Calculated properties

formula; space group; system; measured; method; remark; result
hexagonal Cd1 Se1 Sn1 Te1; P-6m2, hexagonal; -; -; r²SCAN+D3(BJ); -; "unit cell dimension a 4.423 Å; cell length c 17.07 Å; theoretical density 5.026 g/cm^3; mean nearest-neighbor separation 2.768 Å"
rhombohedral Lu1 O4 Ta1; R-3m, rhombohedral; -; -; DFT-PBE; -; calculated lowest direct bandgap 2.933 eV
tetragonal Ba2 O4 Sn1; I4/mmm, tetragonal; -; volume = 16.17 Å³/atom (diffraction); PET-MAD-S 1.6 (machine-learned potential); -; average volume per atom 16.4 A^3/atom
alpha-MnTe; P6_3/mmc, hexagonal; -; -; MS2; -; magnetic moment 0.00 μB/atom
rhombohedral Cd1 Mg2 Te4 Zn1; R3m, rhombohedral; -; -; MACE-MPA-0 (machine-learned potential); -; B_0 37 GPa
Nb2O5; I4/mmm; -; Nb2O5 (phase not stated): band gap = 3.4 eV (approximate); HSE06@PBE; -; calculated bandgap energy 2.89 eV
trigonal C1 Cr1 N1 W1; P3m1, trigonal; -; -; SevenNet-l3i5 (machine-learned potential); -; ΔH_f -0.19 eV per atom
rhombohedral C1 Cr1 Si1 Ti1; R3m, rhombohedral; under 6 GPa pressure; -; DFT-PBE; -; "N(E) within ~0.2 eV of E_F 0.936 states/eV per atom; average Fermi velocity 2.344 10⁵ m/s"
InScO3; C2/m; at 2.5 GPa; -; DFT-PBEsol; -; low-frequency dielectric constant 17.6
monoclinic Ga5 In1 N6; Cm, monoclinic; +1% [001] uniaxial strain; -; DFT (LDA); -; "harmonic mean of the directional hole effective masses 0.447 m₀; total energy per atom referenced to zero strain 1.165 meV atom⁻¹; uniaxial stress (tension positive) 3.180 GPa"
CuGeO2; P4/nmm; -; -; SevenNet-l3i5 (machine-learned potential); doubtful: it includes the strain energy of another functional's geometry; ΔH_f -0.75 eV per atom
monoclinic Ge1 N4 Si1 Zn2; Pc, monoclinic; +2% biaxial strain parallel to (001), zero out-of-plane strain; -; mBJ; -; calculated bandgap energy 3.55 eV
Pb2SnTiO6; Pmm2; -; -; PW91; doubtful: it includes the strain energy of another functional's geometry; ΔH_f -1.86 eV per atom
tetragonal Ca2 Cd1 Se4 Zn1; P4/mmm, tetragonal; -; -; SevenNet-l3i5 (machine-learned potential); -; B_0 54 GPa
tetragonal Ba2 Hf1 Nb1 O6; P4/mmm, tetragonal; -; -; DFT-PBEsol; -; ΔH_f -3.17 eV per atom
monoclinic Ge1 O8 Si3; P2/m, monoclinic; +1% (001) biaxial strain; -; DFT-PBE; -; "harmonic mean of the directional hole effective masses 1.299 m₀; total energy per atom referenced to zero strain 2.464 meV atom⁻¹; half-trace of the in-plane stress tensor (compression negative) 4.998 GPa"
L12 YIn3; -; -; -; DFT-PBEsol; doubtful; average Fermi velocity 6.420 10⁵ m/s
monoclinic Al2 As2 In2 P1 Sb1; Pm, monoclinic; -2% (100) biaxial strain; -; PET-OMAD-S+D3(BJ) (machine-learned potential); -; average volume per atom 24.9 A^3/atom
Mg3InGaO6; R3m; -; -; DFT-PBE; -; average volume per atom 12.4 A^3/atom
orthorhombic Hf1 Zr3; Pmmm, orthorhombic; -; -; PET-OMat-S (machine-learned potential); -; "Voigt–Reuss–Hill shear modulus 30.86 GPa; VRH-averaged elastic modulus E 82.66 GPa; Poisson's ratio (Hill) 0.339; speed of sound (longitudinal, polycrystalline) 3.944 km/s; polycrystalline transverse sound velocity 1.946 km/s; Debye temperature (elastic) 228.6 K"
zinc-blende GaAs; -; -; volume = 22.59 Å³/atom (diffraction); PET-OMAD-S (machine-learned potential); -; average volume per atom 22.7 A^3/atom
monoclinic Nb1 O7 Sc1 Y2; Cm, monoclinic; +2.4% (010) biaxial strain; -; DFT-HSE06; -; calculated lowest direct bandgap 5.763 eV
cubic Fe1 O6 Sr2 Ti1; Fm-3m, cubic; -; -; MACE-MPA-0 (machine-learned potential); -; B_0 129 GPa
cuprite (Cu2O); -; +1.5% [001] uniaxial strain; unstrained Cu2O (cuprite, Pn-3m): band gap = 2.2 eV; GW (G₀W₀@PBE); -; calculated lowest direct bandgap 1.264 eV